Computed values

PET-MAD-S 1.6 (machine-learned potential) run on Pt2CdIn3Zn2 in I4mm finished: V/N = 18.2 A^3/atom
PET-MAD-S 1.6+D3(BJ) (machine-learned potential) run on W2SSe3 in C2/m finished: V/N = 20.1 A^3/atom
DFT-PBE run on hexagonal Ni6PSn2 in P-62m finished: V/N = 13.5 A^3/atom
SevenNet-0 (machine-learned potential) run on rhombohedral Na3AgTa2Sb2O12 in R3 finished: V/N = 12.1 A^3/atom
DFT-PBEsol run on delta′-niobium nitride in P6_3/mmc finished: V/N = 10.6 A^3/atom [observed: volume 10.55 Å³/atom (diffraction)]
DFT-PBEsol run on monoclinic Sn2Pb6Se5Te3 in Pm finished: V/N = 29.8 A^3/atom
PET-MAD-S 1.6 (machine-learned potential) run on HfRhSi in P-62m finished: V/N = 15.5 A^3/atom
DFT-PBE run on monoclinic In2GaAlN4 in Cm finished: V/N = 13.5 A^3/atom
DFT-PBEsol run on cubic Si4GeC3 in P-43m finished: V/N = 12.6 A^3/atom
DFT (LDA) run on tetragonal Y2InCu in P4/mmm finished: V/N = 22.4 A^3/atom
PET-OMAD-S (machine-learned potential) run on cubic PtCdGa in F-43m finished: V/N = 19.4 A^3/atom
DFT-PBEsol run on yellow-phase cesium lead iodide finished: V/N = 43.8 A^3/atom [observed: volume 44.39 Å³/atom (293 K, diffraction)]